monoclinic Sr3PdIrO6 (strontium palladium iridium oxide) (C2/c), (110) facet, SrO-terminated, with O beneath, from the bulk band edges by r2SCAN meta-GGA -> electron affinity 3.18 eV
tetragonal zirconium oxide (P4_2/nmc), magnesium interstitial by DD-RSH-CAM (remark: further charges may be stable) -> (2+/+) defect level above the top of the valence band 5.79 eV, (2+/+) defect level below the bottom of the conduction band 0.87 eV
cubic Fe2Al3Si (iron aluminum silicide) (Fd-3m), (100) facet, terminated by 4 Al, with Al beneath by r2SCAN meta-GGA -> work function Φ 4.11 eV
hexagonal LiEu4(CN2)3I3 (P6_3/mmc), (11-21) facet, N-terminated, with Eu2I beneath, from the bulk band edges by r2SCAN meta-GGA -> electron affinity 1.86 eV
MnAlF5 (Cmcm), (001) surface, ending in half a plane of Mn over 2 F, from the bulk band edges by r2SCAN+U -> E_vac − E_VBM 7.59 eV
B-tantalum(V) oxide (C2/c) by r2SCAN meta-GGA -> volume 12.0 Å³ per atom; vs experiment: Ta2O5 (Pmmm): volume 12.73 Å³/atom (diffraction)
Ba3Pt2O7 (Cc), (010) surface, ending in BaO over BaPt by r2SCAN meta-GGA -> work function Φ 3.63 eV
zinc(II) oxide, antimony incorporated on the zinc sublattice by HSE06 hybrid DFT (remark: further charges may be stable) -> no-phonon line energy for hole trapping by the defect in charge state +1 1.37 eV, Franck-Condon shift d_FC for capture of a hole by a center of charge +1 0.84 eV, average vibrational quantum for hole capture by a center of charge +1 58 meV, lower limit of the Huang-Rhys parameter for hole capture at q = +1 14.7, classical hole capture barrier from the configuration coordinate diagram (initial charge +1) 0.08 eV
cubic caesium antimonide (Fm-3m), (100) facet, terminated by half a layer of Cs, with CsSb beneath, from the bulk band edges by r2SCAN+rVV10 (remark: The ionisation energy lies outside the usual range, so it may be wrong) -> electron affinity 0.26 eV; vs experiment: Cs3Sb (DO3, Fm-3m): electron affinity 0.45 eV (film, approximate, p-type photocathode layer with excess Sb, optical absorption and photoemission)
monoclinic Ga2AlTe3 (gallium aluminum telluride) (C2/m) by r2SCAN+rVV10 -> out-of-plane distance between a layer's outermost nuclei 5.51 Å, centre-to-centre layer separation in the crystal 7.71 Å, minimum interatomic separation between neighbouring layers 4.05 Å
LuBi(BO3)2 (R-3), Sn on Bi's site, in the growth that favours it most by r2SCAN with HSE06 band edges -> ΔH_f (E_F = E_VBM + E_g/2) 1.39 eV
tetragonal Sr2Ti2As2OF2 (I4/mmm), (101) facet, Sr-terminated, with F beneath, from the bulk band edges by r2SCAN meta-GGA -> E_vac − E_VBM 2.80 eV
rutile SnO2 (P42/mnm), N on O's site next to a vacancy of O by HSE06 hybrid DFT -> metastable (5+/4+) defect level above the top of the valence band 0.04 eV, metastable (5+/4+) defect level below the bottom of the conduction band 2.80 eV, metastable (4+/3+) defect level above the top of the valence band 0.53 eV, metastable (4+/3+) defect level below the bottom of the conduction band 2.31 eV
monoclinic hafnium dioxide (P2_1/c), complex of magnesium incorporated on the hafnium sublattice and calcium incorporated on the hafnium sublattice by HSE06 hybrid DFT (remark: Ca_Hf–Mg_Hf(-4) may not be converged) -> pairing energy (positive if bound) for Ca_{Hf}^{2-} + Mg_{Hf}^{2-} ⇌ (Ca_{Hf}–Mg_{Hf})^{4-} -0.67 eV
monoclinic La3SbO3 (C2/m), zirconium incorporated on the lanthanum sublattice, 4i, frac. coords. 0.13 0 0.9, growth conditions minimizing the defect's E_form by r2SCAN with HSE06 band edges (remark: further charges may be stable) -> ΔH_f (E_F = E_VBM + E_g/2) 1.19 eV
ScSe2 (C2/m), Sc vacancy, in the growth that favours it most by r2SCAN with HSE06 band edges -> charge-state -3 formation energy (E_F at the VB maximum) 2.18 eV
rhombohedral zinc phosphorus triselenide (R-3) by r2SCAN+rVV10 -> out-of-plane distance between a layer's outermost nuclei 3.35 Å, layer strain upon isolation from the bulk 0.0 %, centre-to-centre layer separation in the crystal 6.67 Å, minimum interatomic separation between neighbouring layers 3.92 Å
tetragonal ordered Cd0.2Zn0.8Se (I-4m2), nitrogen incorporated on the selenium sublattice, Wyckoff position 4f (0, 0.5, 0.65) by HSE06 hybrid DFT -> (0/−) defect level above the top of the valence band 0.08 eV, (0/−) defect level below the bottom of the conduction band 2.03 eV
Sr2AgGe3 (Fmmm), Ag and Ge on each other's sites, charge: 0 by r2SCAN meta-GGA -> energy cost of swapping two nearby atoms 0.82 eV
monoclinic TiTaSe4 (titanium tantalum selenide) (C2/m) by r2SCAN+rVV10 -> calculated electronic band gap of a single layer 0.00 eV
monoclinic CrSbTe4 (C2/m) by r2SCAN+rVV10 -> net magnetization 0.00 μ_B/atom
BaAgAuBi2 (P21/m), (001) surface, ending in half a plane of Ag over 2 Bi by r2SCAN+rVV10 -> work function Φ 4.43 eV
triclinic KC6O3NH2Cl2 (P-1), (010) facet, O-terminated, with H beneath, from the bulk band edges by HSE06 hybrid DFT -> E_vac − E_VBM 5.84 eV
cubic ordered Mg0.25Hg0.75Te (P-43m), tellurium self-interstitial by HSE06 hybrid DFT -> (2+/0) defect level above the top of the valence band 0.33 eV, (2+/0) defect level below the bottom of the conduction band 0.44 eV
monoclinic Bi2P4O13 (C2/c), lanthanum incorporated on the bismuth sublattice by r2SCAN with HSE06 band edges (remark: further charges may be stable) -> number of unpaired electrons per defect of charge +1 1, number of unpaired electrons per defect of charge 0 0.00
orthorhombic Cu2MgSiSe2S2 (Fmm2), vanadium incorporated on the magnesium sublattice by r2SCAN with HSE06 band edges (remark: further charges may be stable) -> number of unpaired electrons per defect of charge +1 2, number of unpaired electrons per defect of charge 0 3, number of unpaired electrons per defect of charge -1 4
monoclinic Ba2TiOF6 (Cc), fluorine vacancy, Wyckoff site 4a, x = 0.32, y = 0.46, z = 0.05 by HSE06 hybrid DFT (remark: further charges may be stable) -> (+/0) defect level above the top of the valence band 4.81 eV, (+/0) defect level below the bottom of the conduction band 1.05 eV
triclinic bismuth octaborate (P-1), (001) facet, O-terminated, with BiB2O3 beneath, from the bulk band edges by r2SCAN meta-GGA -> electron affinity 0.36 eV
hexagonal YZn3N3 (yttrium zinc nitride) (P6_3/mmc) by r2SCAN meta-GGA -> ΔE_f -0.62 eV/atom
monoclinic distrontium divanadate (C2/m), vanadium vacancy by r2SCAN with HSE06 band edges -> number of unpaired electrons per defect of charge +1 0.00, number of unpaired electrons per defect of charge 0 1, number of unpaired electrons per defect of charge -1 2, number of unpaired electrons per defect of charge -2 1, number of unpaired electrons per defect of charge -3 0.00, number of unpaired electrons per defect of charge -5 0.00
monoclinic BiGaAl2Se6 (bismuth gallium aluminum selenide) (C2/c) by r2SCAN+rVV10 -> single-layer electron affinity 3.56 eV, out-of-plane distance between a layer's outermost nuclei 3.24 Å, centre-to-centre layer separation in the crystal 6.27 Å, minimum interatomic separation between neighbouring layers 3.71 Å
CdGa4As4Se (R3m), As vacancy, site 3a at 0 0 0.05 by DD-RSH-CAM (remark: further charges may be stable) -> (3+/+) defect level above the top of the valence band 0.26 eV, (3+/+) defect level below the bottom of the conduction band 1.03 eV, (+/0) defect level above the top of the valence band 1.01 eV, (+/0) defect level below the bottom of the conduction band 0.28 eV, (0/−) defect level above the top of the valence band 1.05 eV, (0/−) defect level below the bottom of the conduction band 0.25 eV